First-principles data

Crystal; Space group; Case; Functional; Remark; Result; experiment
C2HfZr2; #12; -; r2SCAN; -; enthalpy of formation -0.90 eV per atom; -
Gd6O12W; #148; -; r2SCAN; -; lowest zone-center optical phonon frequency 85 cm^-1; -
O6PbSrTi2; #123; -; r2SCAN; -; "volumetric mass density 6.70 g/cm3; energy relative to the most stable decomposition products 15 meV atom⁻¹; cohesive energy per atom 6.09 eV per atom"; -
MnO6Sm2Ti; #14; -; HSE06, on the structure from r2SCAN+U; -; clamped-ion dielectric permittivity ε(∞) 4.71; -
γ-Fe2SiO4; Fd-3m; -; r2SCAN+U, with HSE06's ε∞; -; static dielectric constant ε_0 10.1; Fe2SiO4 (Pnma): static permittivity 8.92 (along a, two-terminal capacitance at 1 MHz)
GaGeO3; #162; temperature: 300; Boltzmann equation in the hybrid HSE06; -; "average κ_L at 300 K (HSE06, BTE) 25.89 W/m·K; phonon thermal conductivity κ_ph in the direction where it is lowest, from the Boltzmann equation with HSE06 at 300 K 20.26 W/m·K; κ_L anisotropy (max/min) at 300 K from the HSE06 phonon BTE 1.42; phonon ⟨Γ/ω⟩ at 300 K (HSE06, BTE) 1.29 %; relative coherence contribution to the lattice thermal conductivity at 300 K (BTE, HSE06) 1.62 %"; -
Sr2PrSbO6; Fm-3m; (111) surface; r2SCAN; perhaps lowered by a distortion; γ_surf 1.14 J m⁻²; -
FeIrO4; #13; temperature: 300; r2SCAN+U; -; "4-phonon to total scattering rate ratio τ_4ph⁻¹/τ_tot⁻¹ for heat-carrying modes (phonon BTE, r2SCAN+U, 300 K) 2.9 %; MFP above which phonons contribute half of κ_L at 300 K from the Boltzmann transport equation with r²SCAN+U 59.0 nm"; -